DFT results

intermetallic Hf₂Zr₃Rh (space group R3̄m) / SevenNet-0 (machine-learned potential) / G_VRH: 14.97 GPa / modulus of elasticity (Hill average): 42.92 GPa / elastic stiffness constant C11: 111.2 GPa / elastic stiffness constant C12: 91.48 GPa / elastic stiffness constant C13: 104.4 GPa / elastic stiffness constant C33: 202.4 GPa
intermetallic Fe₃Co₃Pt₂ (space group Pmm2), 1 + 1 superlattice / PET-OMat-S (machine-learned potential) / G_VRH: 109.2 GPa / modulus of elasticity (Hill average): 275.9 GPa / Γ-point frequency of the computational cell's topmost phonon branch: 272.2 cm-1 / VRH Poisson's ratio: 0.263 / longitudinal sound velocity vl (polycrystalline): 5.076 km s⁻¹ / S-wave velocity of the polycrystalline material: 2.878 km s⁻¹
intermetallic CaAu₂Sn₂ (space group C2/m) / PET-MAD-S 1.6 (machine-learned potential) / G_VRH: 16.53 GPa / modulus of elasticity (Hill average): 45.91 GPa / Γ-point frequency of the computational cell's topmost phonon branch: 163.7 cm-1 / VRH Poisson's ratio: 0.389 / longitudinal sound velocity vl (polycrystalline): 3.158 km s⁻¹ / S-wave velocity of the polycrystalline material: 1.348 km s⁻¹
zinc blende GaN / DFT (LDA) / G_VRH: 111.6 GPa / modulus of elasticity (Hill average): 281.9 GPa / elastic stiffness constant C11: 286.4 GPa / elastic stiffness constant C12: 154.9 GPa / elastic stiffness constant C44: 159.0 GPa / VRH Poisson's ratio: 0.264; vs measured: C11 = 285 GPa (4.7 K, picosecond acoustics); GaN (F-43m): Young's modulus = 293 GPa (film, Berkovich nanoindentation), C12 = 149 GPa (film, 515 nm, 295 K, surface Brillouin scattering), C44 = 157.7 GPa (film, 515 nm, 295 K, surface Brillouin scattering); GaN (P63mc): Poisson's ratio = 0.23 (biaxial strain, survey of literature data, x-ray lattice strain); GaN (hexagonal, P63mc): shear modulus = 121 GPa (Voigt average of measured single-crystal stiffnesses)
HfZrTiRuN₄ (space group P2/m), 1 + 1 superlattice / PET-MAD-S 1.6 (machine-learned potential) / G_VRH: 125.0 GPa / modulus of elasticity (Hill average): 321.1 GPa / Γ-point frequency of the computational cell's topmost phonon branch: 579.7 cm-1 / VRH Poisson's ratio: 0.284 / longitudinal sound velocity vl (polycrystalline): 6.703 km s⁻¹ / S-wave velocity of the polycrystalline material: 3.682 km s⁻¹
zinc-blende CdSe (space group F-43m) / BLYP / G_VRH: 14.11 GPa / modulus of elasticity (Hill average): 37.83 GPa / elastic stiffness constant C44: 20.11 GPa / S-wave velocity of the polycrystalline material: 1.674 km s⁻¹ / θD from elastic constants: 177.1 K; vs measured: CdSe (F-43m): Young's modulus = 53 GPa (film, on GaSb (211)B substrate, nanoindentation); CdSe (P63mc): shear modulus = 15.3 GPa, transverse speed of sound = 1.54 km/s (300 K), Debye temperature = 181 K
Sc4RuCuAgGa (space group R3m), 1 + 1 superlattice / SevenNet-0 (machine-learned potential) / G_VRH: 19.73 GPa / modulus of elasticity (Hill average): 55.14 GPa / Γ-point frequency of the computational cell's topmost phonon branch: 206.1 cm-1 / VRH Poisson's ratio: 0.397 / longitudinal sound velocity vl (polycrystalline): 4.424 km s⁻¹ / S-wave velocity of the polycrystalline material: 1.826 km s⁻¹
intermetallic Y₄AgAuMg₂ (space group P4/mmm), 1 + 1 superlattice / PET-OMat-S (machine-learned potential) / G_VRH: 23.03 GPa / modulus of elasticity (Hill average): 60.52 GPa / VRH Poisson's ratio: 0.314 / longitudinal sound velocity vl (polycrystalline): 3.817 km s⁻¹ / S-wave velocity of the polycrystalline material: 1.988 km s⁻¹ / θD from elastic constants: 225.7 K
barium strontium tin nitride BaSrSn₂N₄ (space group I4̄), 1 + 1 superlattice / PET-OMat-S (machine-learned potential) / G_VRH: 32.80 GPa / modulus of elasticity (Hill average): 86.57 GPa / Γ-point frequency of the computational cell's topmost phonon branch: 624.8 cm-1 / VRH Poisson's ratio: 0.320 / longitudinal sound velocity vl (polycrystalline): 4.606 km s⁻¹ / S-wave velocity of the polycrystalline material: 2.372 km s⁻¹
intermetallic Mg₄La₆GaSn (space group Cmmm), 1 + 1 superlattice / SevenNet-l3i5 (machine-learned potential) / G_VRH: 9.13 GPa / modulus of elasticity (Hill average): 25.31 GPa / VRH Poisson's ratio: 0.385 / longitudinal sound velocity vl (polycrystalline): 3.109 km s⁻¹ / S-wave velocity of the polycrystalline material: 1.342 km s⁻¹ / θD from elastic constants: 144.4 K
intermetallic IrRh₂Ga₃ (space group P4/mmm) / PET-OMat-S (machine-learned potential) / G_VRH: 56.83 GPa / modulus of elasticity (Hill average): 154.8 GPa / elastic stiffness constant C11: 251.3 GPa / elastic stiffness constant C12: 151.0 GPa / elastic stiffness constant C13: 162.4 GPa / elastic stiffness constant C33: 232.3 GPa
MoWCoNi (space group P4/nmm), 1 + 1 superlattice / DFT-PBEsol / G_VRH: 123.5 GPa / modulus of elasticity (Hill average): 322.5 GPa / VRH Poisson's ratio: 0.306
Hg2SeS (space group P-4m2), 2 + 2 superlattice / DFT-PBEsol / G_VRH: 14.79 GPa / modulus of elasticity (Hill average): 40.75 GPa / VRH Poisson's ratio: 0.378 / longitudinal sound velocity vl (polycrystalline): 3.103 km s⁻¹ / S-wave velocity of the polycrystalline material: 1.376 km s⁻¹ / θD from elastic constants: 153.7 K
Hf2TaNbMn4 (space group P4/mmm), 1 + 1 superlattice / PET-OMat-S (machine-learned potential) / G_VRH: 68.45 GPa / modulus of elasticity (Hill average): 181.9 GPa / elastic stiffness constant C11: 326.6 GPa / elastic stiffness constant C12: 103.2 GPa / elastic stiffness constant C13: 102.2 GPa / elastic stiffness constant C33: 321.8 GPa
bct Sn (space group I4/mmm) / PET-OMat-S (machine-learned potential) (remark: doubtful: it relaxed to a cell whose proportions differ from the given one's by over 8%) / G_VRH: 7.30 GPa / modulus of elasticity (Hill average): 20.87 GPa / elastic stiffness constant C11: 56.40 GPa / elastic stiffness constant C12: 51.01 GPa / elastic stiffness constant C13: 31.81 GPa / elastic stiffness constant C33: 107.4 GPa; vs measured: Sn (I41/amd): shear modulus = 20.8 GPa (polycrystal, rolled); Sn (β, I41/amd): Young's modulus = 54 GPa
intermetallic HfTiPd₆ (space group P4/mmm), 1 + 1 superlattice / PET-OMat-S (machine-learned potential) / G_VRH: 82.02 GPa / modulus of elasticity (Hill average): 213.1 GPa / VRH Poisson's ratio: 0.299 / longitudinal sound velocity vl (polycrystalline): 4.984 km s⁻¹ / S-wave velocity of the polycrystalline material: 2.670 km s⁻¹ / θD from elastic constants: 355.3 K